Simulation summary

* TiSiO4 [I41/a], +3% uniaxial strain along [110]: GW (G0W0@r²SCAN) calculated E<sub>g</sub> (direct) 4.043 eV
* SiC [P-4m2]: PET-OMat-S (machine-learned potential) average volume per atom 10.8 Å3/atom; vs observed: SiC (R3m): volume 10.33 Å³/atom (diffraction)
* calcium titanate-type MgAl<sub>2</sub>O<sub>4</sub>: SevenNet-l3i5+D3(BJ) (machine-learned potential) incompressibility 204 GPa; vs observed: bulk modulus 204 GPa (powder, X-ray diffraction in a helium-loaded diamond anvil cell)
* 1T-ZrTe<sub>2</sub>: LDA density of states N(E) averaged over approximately E<sub>F</sub> ± 0.2 eV 0.331 states/eV per atom, ⟨v<sub>F</sub>⟩ 4.374 10⁵ m/s
* rhombohedral ordered Sn0.5Ge0.5Sc2Te4 [R3m]: r2SCAN heat of formation -0.98 eV per atom
* rhombohedral Lu6MoO12 [R-3], -1% uniaxial strain along [0001]: PBEsol (remark: doubtful) harmonic mean of the directional hole effective masses 2.016 m_0
* PbSrAsBr [R3m]: LDA harmonic mean of the directional hole effective masses 0.546 m_0
* Cu<sub>2</sub>Mn<sub>2</sub>TeO<sub>6</sub> [C2/m]: PET-OMat-S (machine-learned potential) (remark: not the ground state) incompressibility 78 GPa
* AlPb<sub>2</sub>TaO<sub>6</sub> [Fm-3m]: r2SCAN v<sub>t</sub> (polycrystal) 3.192 km s⁻¹, Θ<sub>D</sub> (elastic) 461.4 K
* Ba<sub>2</sub>TiTaO<sub>6</sub> [Fm-3m], at 4.5 GPa: PET-OMAD-S (machine-learned potential) average volume per atom 12.8 Å3/atom
* C<sub>12</sub>H<sub>12</sub>Te<sub>4</sub> [C2/m], at 4.5 GPa: r²SCAN+D3(BJ) average volume per atom 11.0 Å3/atom
* BaLa2PdO5 [P4/mbm]: HSE06 average volume per atom 15.5 Å3/atom
* Ga2GeTe4 [I-4m2]: PET-OMAD-S (machine-learned potential) (remark: without LO-TO splitting) highest-frequency Γ mode without LO–TO splitting 192 cm⁻¹
* W<sub>2</sub>Pt<sub>4</sub>Ni<sub>3</sub> [C2/m], uniaxial strain ε = +2.4% along [100]: r2SCAN density of states N(E) averaged over approximately E<sub>F</sub> ± 0.2 eV 0.448 states/eV per atom, strain energy per atom 6.349 meV atom⁻¹, longitudinal stress in uniaxial tension (+) or compression (−) 6.039 GPa
* paramontroseite VO<sub>2</sub>: vdW-DF-C09 density of states N(E) averaged over approximately E<sub>F</sub> ± 0.4 eV 0.515 states/eV per atom, DOS spin polarization near E<sub>F</sub> 88.79 %, maximum site-projected spin moment 1.003 μ_B
* HfPtSe<sub>3</sub>Te [Cm], at 1.5 GPa: rev-vdW-DF2 density of states N(E) averaged over approximately E<sub>F</sub> ± 0.2 eV 0.273 states/eV per atom
* Ta<sub>2</sub>MoPd<sub>9</sub> [P4/mmm], biaxially strained by +1.2% in the (001) plane: MACE-MPA-0 (machine-learned potential) average volume per atom 15.8 Å3/atom
* Ga<sub>2</sub>AlN<sub>2</sub>Sb [P6<sub>3</sub>mc]: r²SCAN+rVV10 cell length a 3.149 angstrom, c-axis lattice parameter 22.74 angstrom, volumetric mass density 5.377 g/cm³, mean nearest-neighbor separation 2.047 angstrom
* Ta<sub>2</sub>Au<sub>2</sub>C [R-3m]: MACE-MPA-0 (machine-learned potential) lowest optical-branch frequency at the BZ center (negative for an imaginary mode) 41.07 cm⁻¹
* NaLiLuSbS<sub>4</sub> [P2/m]: PBEsol calculated electronic band gap 1.46 eV
* Sc6SnGeTe4 [C2/m]: r²SCAN+rVV10 (remark: doubtful: it includes the strain energy of another functional's geometry) heat of formation -1.20 eV per atom
* Hg<sub>3</sub>ZnS<sub>2</sub>Se<sub>2</sub> [Cmm2]: PET-OMat-S+D3(BJ) (machine-learned potential) average volume per atom 25.8 Å3/atom
* CdGaBiSe [R3m]: PBEsol heat of formation -0.24 eV per atom
* Rh<sub>4</sub>IrPtAl<sub>6</sub> [P4/mmm]: PET-OMat-S (machine-learned potential) incompressibility 193 GPa